DFT results

According to PBE+U, Na2CdCrF7 in Ima2 has a cell volume per atom of 15.0 Å3/atom.
According to DFT-PBE, MgPb$_4$S$_3$Se$_2$ in Cm (+4.5% shear, axes [001] and [010]) has a m$_h$* (harmonic average over directions) of 0.229 m₀, a strain energy of 5.648 meV atom⁻¹ and a σ$_{shear}$ of 1.414 GPa.
At the DFT-PBE level, m-zirconia (remark: doubtful) shows an E$_{form}$ of -3.46 eV/atom. Measurements on ZrO2 (P21/c) find a formation enthalpy of -1097.5 kJ/mol (α, 298 K).
At the DFT-PBE level, MnP-type palladium monosilicide in Pnma (-0.75% isotropic strain within the (001) plane) shows a cell volume per atom of 14.9 Å3/atom. Experiment gives unstrained PdSi (Pnma) a volume of 14.51 Å³/atom (diffraction).
According to DFT-PBEsol, KAlSTe in Pmm2 has an E$_{form}$ of -0.83 eV/atom.
According to DFT (LDA), ordered BaZr$_{0.5}$Ti$_{0.5}$O$_3$ in Fm-3m (uniaxial [110] strain of -0.5%) has a ρ of 6.410 g cm⁻³, a mean distance to the closest neighbouring atom of 2.150 Å, a minimum first-shell coordination distance d$_{min}$ of O of 1.959 Å, a longest O bond length in the first coordination shell of 2.084 Å and an average strain perpendicular to the loading direction of 0.129 %.
At the DFT (r2SCAN) level, NiZnGa$_2$ in P-3m1 (under an applied pressure of 4 GPa) shows a density of states at the Fermi level of 0.455 states/eV per atom and an average electron speed at the Fermi level of 8.682 10⁵ m/s.
At the DFT-PBE level, CaZrSb2Si2 in Imm2 shows a ρ of 4.919 g cm⁻³, a mean distance to the closest neighbouring atom of 2.759 Å, a lattice constant a of 3.725 Å, a b-axis lattice constant of 3.753 Å, a unit cell dimension c of 20.82 Å and a mean first-shell distance at the Sb site of 2.706 Å.
At the DFT-PBE level, PbGeSeS$_3$ in P1 shows an E$_{form}$ of -0.16 eV/atom.
At the LDA+U level, titanium orthosilicate (TiSiO$_4$) in F-43m (under biaxial strain of +1.5% in the (001) plane, other dimensions fixed) shows a calculated minimum direct band gap of 4.303 eV.
At the PBE+U level, LiGd$_4$CuO$_7$ in C2/m shows a maximum site-projected spin moment of 6.840 μ_B.
At the PET-OMAD-S (machine-learned potential) level, LuLa$_4$Sc$_3$Si$_4$ in C2/m (remark: without LO-TO splitting) shows a highest phonon wavenumber at q = 0 (without LO–TO splitting) of 320 1/cm.
At the PET-MAD-S 1.6 (machine-learned potential) level, WSiC$_2$ in Pm shows an E$_{form}$ of 0.24 eV/atom.
According to PET-OMat-S (machine-learned potential), InAlPAs in Pmm2 has a polycrystalline shear modulus in the Voigt-Reuss-Hill approximation of 34.38 GPa, an E$_{Hill}$ of 87.33 GPa, a ν$_{VRH}$ of 0.270, a theoretical Vickers hardness (H$_v$, empirical model) of 5.191 GPa, a v$_L$ (polycrystal) of 5.133 km s⁻¹ and a v$_t$ (polycrystal) of 2.881 km s⁻¹.
According to HSE06@PBE, an isolated sheet of BiSbS$_3$ (biaxially strained in plane by +3%) (remark: doubtful) has an electron affinity (EA) of 5.48 eV.
At the hybrid DFT (HSE06) level, an isolated sheet of nickel bromide (NiBr$_2$) shows an ionization potential (IP) of 7.17 eV.